- MnCdSeTe in P3m1: PBE energy of formation -0.35 eV per atom
- hafnium titanium silicide (HfTi5Si6) in Pmmm: PBEsol volume 14.7 Å³ per atom
- titanium trichloride in P-31m: MACE-MPA-0 (machine-learned potential) (remark: doubtful: it includes the strain energy of another functional's geometry) energy of formation -1.72 eV per atom [experimental value: TiCl3 (α, BiI3 type, R-3): formation enthalpy -691 kJ/mol, or -1.79 eV/atom]
- MnFe3 in P4/mmm: PBEsol (remark: without LO-TO splitting) top optical phonon 295 cm⁻¹
- Pd-Ru-Co compound PdRuCo8 in P2/m, -2% biaxial strain in the (010) plane: rev-vdW-DF2 calculated band gap 0.00 eV
- TaC in P63/mmc: PBEsol density 12.43 g/cm³, mean distance to the nearest neighbour 2.126 Å, lattice constant a 3.682 Å, lattice constant c 4.392 Å, mean distance from the Ta site to its 4 nearest neighbours 2.143 Å [experimental value: TaC (NaCl type, Fm-3m): density 14.53 g/cm³ (theoretical (from lattice))]
- Sn2SiTe4Se2, 2D form: rSCAN density of states within about 0.2 eV of the Fermi level 0.215 states/eV per atom
- BaCaZr2O6 in P4/mmm: rigid-ion Morse (force field) volume 14.4 Å³ per atom
- magnesium manganese telluride (MgMnTe2) in Cm: PBEsol volume 31.4 Å³ per atom
- barium hexaboride in Pm-3m, +3% biaxial strain in the (111) plane: PBEsol volume 11.4 Å³ per atom [experimental value: unstrained BaB6 (Pm-3m): volume 11.11 Å³/atom (diffraction)]
- niobium vanadium oxide (NbVO5) in Cm: PBE volume 13.5 Å³ per atom
- rubidium niobium selenide (RbNbSe3) in Amm2: PBEsol energy of formation -0.80 eV per atom